r²SCAN run on Ce2Co3Si5 [Ibam] (remark: the magnetic order is undecided) finished: max. atomic moment = 0.79 Bohr magnetons, magnetization = 0.00 T, absolute value of the spin polarization at EF = 0.0 %, lowest energy among non-FM spin configurations, referenced to FM = 0.0 meV per magnetic atom
r²SCAN run on Sr5Fe6O18 [P-6m2] finished: max. atomic moment = 3.54 Bohr magnetons, magnetization = 0.00 T, lowest energy among non-FM spin configurations, referenced to FM = -13 meV per magnetic atom
r2SCAN+U run on RbNaCoO3 [Cmcm] finished: max. atomic moment = 2.13 Bohr magnetons, magnetization = 0.00 T, lowest energy among non-FM spin configurations, referenced to FM = -37 meV per magnetic atom
PBE run on MnRhAs [P4/nmm] finished: max. atomic moment = 3.36 Bohr magnetons, magnetization = 0.84 T, absolute value of the spin polarization at EF = 28 %, lowest energy among non-FM spin configurations, referenced to FM = 31 meV per magnetic atom; vs measured: MnRhAs (P-62m): ordered moment = 3.55 μB (for Mn, roughly, at 6 K, by neutron diffraction)
r2SCAN+rVV10 run on KNi2F5 [C2/m] finished: max. atomic moment = 1.69 Bohr magnetons, magnetization = 0.00 T, lowest energy among non-FM spin configurations, referenced to FM = -27 meV per magnetic atom
PBE run on Sr2FeN2 [I4/mmm] finished: max. atomic moment = 1.62 Bohr magnetons, magnetization = 0.24 T, absolute value of the spin polarization at EF = 66 %, lowest energy among non-FM spin configurations, referenced to FM = 19 meV per magnetic atom
r2SCAN+U run on NaCaMnO4 [Imma] finished: max. atomic moment = 1.54 Bohr magnetons, magnetization = 0.00 T, lowest energy among non-FM spin configurations, referenced to FM = -7 meV per magnetic atom
r2SCAN+rVV10 run on Ga2CrAsTe3 [P3m1] (remark: the magnetic order is undecided) finished: max. atomic moment = 3.16 Bohr magnetons, magnetization = 0.19 T, lowest energy among non-FM spin configurations, referenced to FM = 0.0 meV per magnetic atom
r2SCAN+rVV10 run on KV2F6 [Ima2] finished: max. atomic moment = 1.94 Bohr magnetons, magnetization = 0.42 T, absolute value of the spin polarization at EF = 100 %, lowest energy among non-FM spin configurations, referenced to FM = 27 meV per magnetic atom
r²SCAN run on EuMgF4 [Cmcm] (remark: the magnetic order is undecided) finished: max. atomic moment = 6.77 Bohr magnetons, magnetization = 1.06 T, lowest energy among non-FM spin configurations, referenced to FM = 0.0 meV per magnetic atom
r²SCAN run on MnCuGa [Cmcm] finished: max. atomic moment = 4.03 Bohr magnetons, magnetization = 0.00 T, absolute value of the spin polarization at EF = 0.0 %, lowest energy among non-FM spin configurations, referenced to FM = -46 meV per magnetic atom
r²SCAN run on ZrMn6Sn4As2 [P6/mmm] finished: max. atomic moment = 3.64 Bohr magnetons, magnetization = 0.00 T, absolute value of the spin polarization at EF = 0.0 %, lowest energy among non-FM spin configurations, referenced to FM = -39.6 meV per magnetic atom
r²SCAN run on Eu2H2S [P-3m1] finished: max. atomic moment = 6.58 Bohr magnetons, magnetization = 1.72 T, absolute value of the spin polarization at EF = 100 %, lowest energy among non-FM spin configurations, referenced to FM = 26 meV per magnetic atom
r2SCAN+U run on Al3CrO6 [P-1] finished: max. atomic moment = 2.40 Bohr magnetons, magnetization = 0.00 T, lowest energy among non-FM spin configurations, referenced to FM = -31 meV per magnetic atom
r²SCAN run on MnB2S4 [I-4] finished: max. atomic moment = 4.23 Bohr magnetons, magnetization = 0.00 T, lowest energy among non-FM spin configurations, referenced to FM = -38 meV per magnetic atom
r2SCAN+rVV10 run on Ni2V2O7 [P-31m] finished: max. atomic moment = 1.57 Bohr magnetons, magnetization = 0.00 T, lowest energy among non-FM spin configurations, referenced to FM = -60 meV per magnetic atom
r²SCAN run on Sc3Pb [Pm-3m] finished: max. atomic moment = 0.68 Bohr magnetons, magnetization = 0.34 T, absolute value of the spin polarization at EF = 61 %, lowest energy among non-FM spin configurations, referenced to FM = 50 meV per magnetic atom
r²SCAN run on BaLa2Zn3Sn3 [P63/mmc] finished: max. atomic moment = 0.05 Bohr magnetons, magnetization = 0.02 T, absolute value of the spin polarization at EF = 20 %
r²SCAN run on MgO3(O2) [Pmm2] finished: max. atomic moment = 0.30 Bohr magnetons, magnetization = 0.00 T, absolute value of the spin polarization at EF = 100 %
r2SCAN+U run on FeSn2F6 [P1] (remark: the magnetic order is undecided) finished: max. atomic moment = 3.46 Bohr magnetons, magnetization = 0.00 T, lowest energy among non-FM spin configurations, referenced to FM = 0.0 meV per magnetic atom
r²SCAN run on Fe2SiP [Pmn21] finished: max. atomic moment = 1.25 Bohr magnetons, magnetization = 0.00 T, absolute value of the spin polarization at EF = 0.0 %, lowest energy among non-FM spin configurations, referenced to FM = -14 meV per magnetic atom
r²SCAN run on Fe4Ni5Ge3 [P4/mmm] finished: max. atomic moment = 2.67 Bohr magnetons, magnetization = 0.00 T, absolute value of the spin polarization at EF = 0.0 %, lowest energy among non-FM spin configurations, referenced to FM = -8 meV per magnetic atom
r²SCAN run on ScRh2Si [Fm-3m] finished: max. atomic moment = 0.33 Bohr magnetons, magnetization = 0.14 T, absolute value of the spin polarization at EF = 32 %, lowest energy among non-FM spin configurations, referenced to FM = 12 meV per magnetic atom
r²SCAN run on LiRuO2 [Pnnm] (remark: the magnetic order is undecided) finished: max. atomic moment = 0.15 Bohr magnetons, magnetization = 0.08 T, absolute value of the spin polarization at EF = 7 %, lowest energy among non-FM spin configurations, referenced to FM = 0.0 meV per magnetic atom